First-principles data

Compound  Symmetry  Case  Method  Remark  Result  measured
ScBiSb₂Se₃Te₃  Pm  -  revTPSS  -  directionally averaged hole effective mass (harmonic mean) 0.657 m₀  -
LaYCu₂Sb₄  P4mm  neutral boron interstitial defect (Bᵢ), 32-atom supercell  GGA-PBEsol  -  near-Fermi-level density of states (DOS, window half-width ≈ 0.4 eV) 0.262 states/eV per atom  -
B8 AlAs  -  (11-20) face, d_slab = 5.6 Å  GGA-PBEsol  -  work function Φ 5.20 eV  -
PtSn₄  Ccce  (001) face, d_slab = 9.6 Å  GGA-PBEsol  -  work function Φ 4.42 eV  PtSn4 (orthorhombic PtSn4, Ccce): work function = 4.7 eV (film, (010) face, photoemission secondary electron cut-off)
Al2PAs  P3m1  neutral P-on-Al antisite (next to 3 As and 1 P), under +1.2% of biaxial strain in the (0001) plane, 36-atom cell, from the pure elements  PW91  doubtful: it includes the strain energy of another functional's geometry  formation energy 2.68 eV  -
rocksalt AgBr  Fm-3m  mercury on the silver site (Hg_Ag), 1 of 16 replaced  PBE+D3(BJ)  doubtful: it includes the strain energy of another functional's geometry  substitution energy E_sub 0.30 eV  -
TaNbAsP  Pc  (010) face, d_slab = 14.5 Å  optB88-vdW  doubtful: it includes the strain energy of another functional's geometry  γ_surf 2.08 J m-2  -
ScNbO₄  Pc  -  GGA-PBEsol  -  me* 1.61 m₀  -